* Na3Cr4O8 (R-3m): hybrid DFT (HSE06) Eg^HSE06 1.15 eV
* GdBiF6 (Amm2): DFT (r2SCAN) volumetric mass density 7.66 g/cm3, energy above the convex hull of competing phases 22 meV/atom, E_coh per atom 4.94 eV atom⁻¹
* CsLi2TaS4 (I-42m): hybrid DFT (HSE06) theoretical smallest valence-to-conduction band separation at the same k-point 3.49 eV
* WPbBa2O6 (C2/m): hybrid DFT (HSE06) volume 16.1 A^3/atom
* Li2Co(SO4)F2 (P-1), element: Li: DFT (r2SCAN) mean binding energy of lithium in the compound 5.24 eV atom⁻¹, average voltage for full Li extraction 5.24 V, relative volume increase over the lattice with all lithium extracted -12.2 %, energy of the fully Li-extracted structure relative to competing phases 200 meV/atom, energy relative to competing phases after complete removal of lithium 200 meV/atom
* NbZn (P4/mmm), (110) surface: DFT (r2SCAN) surface energy γ 2.10 J m⁻²
* MgNiGa (P63/mmc), no spin: DFT (r2SCAN) shear modulus G 52 GPa, modulus of elasticity 133 GPa
* CrLaS3 (Pnma): DFT (r2SCAN) E_f -1.77 eV atom⁻¹
* Ga (Cmcm): DFT (r2SCAN) volume 18.1 A^3/atom; vs measured: volume = 18.68 Å³/atom (257 K, diffraction)
* NiCs3Cl5 (C2/m), transition: Néel: PBE force theorem Curie-Weiss temperature ΘCW from force-theorem exchange parameters -85 K, width of the magnon spectrum from force-theorem calculations 31 meV, spin-wave velocity (magnetic force theorem) 13.6 km s⁻¹
* MnMgCl4 (Fdd2), transition: Néel: r²SCAN+U fit to orders, mean field MFA antiferromagnetic transition temperature T_N by energy-mapping analysis 52 K
* Tl3PS4 (P63): hybrid DFT (HSE06) theoretical smallest valence-to-conduction band separation at the same k-point 2.92 eV; vs measured: Tl3PS4 (Pnma): band gap = 2.0 eV (from S K emission and absorption edges, error 0.2 eV, X-ray emission and absorption)
* Na2(N3)I (P21/c): DFT (r2SCAN) theoretical smallest valence-to-conduction band separation at the same k-point 4.38 eV
* Ir2ScLu2 (R-3): DFT (r2SCAN) volumetric mass density 12.32 g/cm3, energy above the convex hull of competing phases 56 meV/atom, E_coh per atom 6.30 eV atom⁻¹, DOS at EF 0.41 per eV per atom
* Ti4Mg4B6O5 (R-3m): DFT-PBE volumetric mass density 4.14 g/cm3, energy above the convex hull of competing phases 13 meV/atom, E_coh per atom 6.11 eV atom⁻¹, DOS at EF 0.11 per eV per atom
* NaCl-type GdS: DFT-PBE net spin moment 0.00 μB per atom
* Ir3Ti8B6 (Cmmm): DFT (r2SCAN) theoretical band gap 0.00 eV
* Cu3Mn3AsP2 (P-62m): DFT (r2SCAN) E_f -0.30 eV atom⁻¹
* MnCrO4H (P21): r²SCAN+rVV10 incompressibility 207 GPa
* Fe3As (I-4): DFT (r2SCAN) volumetric mass density 7.66 g/cm3, energy above the convex hull of competing phases 61 meV/atom, E_coh per atom 4.22 eV atom⁻¹, DOS at EF 0.47 per eV per atom
* W2Ta2HfC5 (P63/mmc): DFT (r2SCAN) volumetric mass density 14.48 g/cm3, energy above the convex hull of competing phases 139 meV/atom, E_coh per atom 8.07 eV atom⁻¹, DOS at EF 0.26 per eV per atom
* Zn3RuY2 (R-3m), compare: mixture: PBE against the same mixture PBE energy relative to the mixture of competing phases 2 meV/atom
* CrMo4GeB2 (I4/mcm), NM calculation: DFT (r2SCAN) shear modulus G 134 GPa, modulus of elasticity 346 GPa
* Br (Cmcm): r²SCAN+D3 net spin moment 0.00 μB per atom